Task: estimate the DFT-HSE06 result for TiAg2Al [P4/mmm].
Answer: lowest optical phonon at the zone centre (negative if imaginary) 85.81 cm⁻¹

Q: What does PET-OMat-S (machine-learned potential) give for Zr2Ta2NbNi [C2/m]?
A: The shear modulus (Hill average) is 34.02 GPa, the Young's modulus (Hill average) is 94.54 GPa, the Poisson's ratio (Hill average) is 0.390, the longitudinal speed of sound in a polycrystal is 4.293 km/s, the transverse speed of sound in a polycrystal is 1.826 km/s and the elastic Debye temperature is 230.8 K.

Q: What does mBEEF give for Nb4WCr3N4 [Amm2] (remark: doubtful: it includes the strain energy of another functional's geometry)?
A: The formation energy is -0.73 eV per atom.

Q: What does MACE-MPA-0 (machine-learned potential) give for ordered PbS0.2Te0.8 [Imm2]?
A: The bulk modulus is 34 GPa.

Q: What does DFT-r2SCAN give for Sr2LaTaO6 [C2/m]?
A: The volume is 15.2 Å³ per atom.

Task: estimate the DFT-HSE06 result for Ca4Au2Se [P21/m].
Answer: density of states within about 0.4 eV of the Fermi level 0.365 states/eV per atom

When Cu2GeSe3 (monoclinic) is measured, the band gap is 0.78 eV.
Q: What does N12-SX give for Cu2GeSe3 [Cm]?
A: The theoretical band gap is 0.00 eV.

In experiments on Sr2Ag2CoO2Se2 (I4/mmm), the ordered moment is 3.7 μB (for Co, 5 K, powder neutron diffraction).
Task: estimate the DFT-r2SCAN result for Sr2Ag2CoO2Se2 [I4/mmm].
Answer: density of states within about 0.2 eV of the Fermi level 0.478 states/eV per atom, spin polarisation near the Fermi level -89.24 % and largest spin moment on one atom 2.286 μB

Q: What does MS2 give for La [Im-3m] (at 2 GPa)?
A: The density of states within about 0.2 eV of the Fermi level is 2.650 states/eV per atom and the mean Fermi velocity is 3.326 10⁵ m/s.

Q: What does MACE-MPA-0 (machine-learned potential) give for SrMgS2 [Pmmn]?
A: The formation energy is -1.72 eV per atom.

Task: estimate the MGGAC result for In6NSb5 [Pmm2].
Answer: density of states within about 0.4 eV of the Fermi level 0.081 states/eV per atom

Task: estimate the PBEsol+D3 result for RbKH2S2O6 [P1] (+3% uniaxial strain along [001]).
Answer: theoretical band gap 4.84 eV